First-principles data

[DFT (PBEsol)] F6 Pb1 Rb1 Rh1 [F-43m, no. 216], pressure: 6 GPa: calculated smallest direct gap = 1.927 eV
[rev-vdW-DF2] P1 Se2 V2 [R-3m, no. 166]: volume = 17.5 Å³/atom
[PET-OMat-S (machine-learned potential)] Ba1 Pd2 Sb2 [C2/m, no. 12], pressure: 3 GPa: volume = 24.1 Å³/atom
[DFT (PBEsol)] Fr2 Li1 Na1 S2 [P-4m2, no. 115]: static dielectric constant = 12.1
[DFT (PBEsol)] Au6 Mg1 Pd1 [I4/mmm, no. 139]: bulk modulus = 158 GPa
[r2SCAN meta-GGA] Bi2 Mg4 O1 [I4/mmm, no. 139] (remark: doubtful: the gap is so narrow that the bands may be inverted): hole mass (harmonic mean over directions) = 0.277 m_e
[r2SCAN+D3(BJ)] ordered SnSe1.25S0.75 [Pm, no. 6]: bulk modulus = 32 GPa
[DFT (PBEsol)] Bi1 Cs1 Se2 [R-3m, no. 166]: volume = 33.0 Å³/atom
[AM05] Fe3 Mn1 S4 [P-42m, no. 111], at the lattice parameters of MnFe3Se4: density of states within about 0.2 eV of the Fermi level = 0.932 states/eV per atom, spin polarisation near the Fermi level = -45.48 %, largest spin moment on one atom = 2.136 μB
[AM05] Fe2 S6 Te1 [P42/mnm, no. 136]: density of states within about 0.4 eV of the Fermi level = 0.706 states/eV per atom, spin polarisation near the Fermi level = -14.93 %, largest spin moment on one atom = 2.035 μB
[r2SCAN meta-GGA] Mo1 O8 V2 [Cmm2, no. 35], (010) in-plane biaxial strain of +2%: volume = 13.4 Å³/atom [measured: unstrained Mo1 O8 V2 (Cmm2): volume = 13.18 Å³/atom (diffraction)]
[MACE-MPA-0 (machine-learned potential)] Mo2 Ti1 V5 [I4/mmm, no. 139]: elastic constant C44 = 13.50 GPa, Poisson's ratio (Hill average) = 0.425, longitudinal speed of sound in a polycrystal = 5.633 km/s, transverse speed of sound in a polycrystal = 2.029 km/s, elastic Debye temperature = 282.5 K